First-principles data

r²SCAN run on Ba3Y2MoO9 [P-1] finished: net magnetic moment μ = 0.00 μ_B/atom
RPA, on RPBE's structures run on orthorhombic Ge2 Ir1 [Cmce], (111) surface finished: adsorption energy ΔE_ads of H at the random-phase approximation (RPA) level = -0.12 eV
RPA, on RPBE's structures run on Pt4Cu3Ga [I4/mmm], (101) surface, sites: 1 finished: adsorption energy ΔE_ads of O at the random-phase approximation (RPA) level = 0.96 eV, RPA adsorption energy of OH = 0.13 eV, RPA adsorption energy of O relative to that of OH = 0.83 eV
r²SCAN run on tetragonal B2 Ba1 Co2 [I4/mmm] finished: net magnetic moment μ = 0.00 μ_B/atom
r²SCAN run on monoclinic Bi3 O16 Sb1 Ta4 [P2/c] finished: bulk modulus B0 = 105 GPa
r²SCAN+rVV10 run on triclinic Se3 Te6 Tl1 Zn8 [P1], no spin finished: density = 5.86 g/cm3, E_coh = 2.70 eV/atom
r²SCAN+rVV10 run on orthorhombic Bi1 Ca4 In1 [Pmc2₁] finished: ΔEf = -0.70 eV/atom
DD-r²SCANH with spin-orbit coupling run on WSbAsSe2 [Pca21] finished: lowest direct band-to-band transition energy minus band gap in DD-r2SCANH = 0.26 eV
r²SCAN run on cubic Ba2 Nb1 O6 Tl1 [Fm-3m], neutral vacancy on the O sublattice (VO) finished: vacancy-induced change in total magnetic moment = 0.00 μB
r²SCAN run on orthorhombic Ge1 Hf1 [Pnma] finished: shear elastic modulus = 70 GPa, elastic modulus = 179 GPa
r²SCAN run on Zr10Te11 [R3m] finished: density = 7.23 g/cm3, energy relative to the most stable decomposition products = 32 meV atom⁻¹, E_coh = 4.92 eV/atom, density of states at the Fermi level = 0.35 per eV per atom
r²SCAN run on cubic Mo3 Ru1 [Pm-3n], (211) surface finished: surface energy γ = 3.02 J/m^2
HSE06 run on rhombohedral Ag1 O3 Sb1 [R-3c] finished: calculated smallest valence-to-conduction band separation at the same k-point = 1.05 eV, calculated Eg^SOC = 0.96 eV [lab value: Ag1 O3 Sb1 (Fd-3m): optical gap 2.3 eV (at room temperature, by spectroscopic ellipsometry, on a polished pressed pellet); Ag1 O3 Sb1 (phase not stated): band gap 2.58 eV]
the study of a defect (r²SCAN, against HSE06's band edges) run on CuBe2AlSe4 [I-4], As on Se's site finished: defect formation energy E_f (EF at midgap, most favorable chemical potentials) = 0.63 eV
r²SCAN+U run on triclinic Cu3 Mo1 O4 [P-1] finished: bulk modulus B0 = 96 GPa
r²SCAN run on monoclinic B4 Ta1 W3 [Cm], (112) surface finished: surface energy γ = 2.69 J/m^2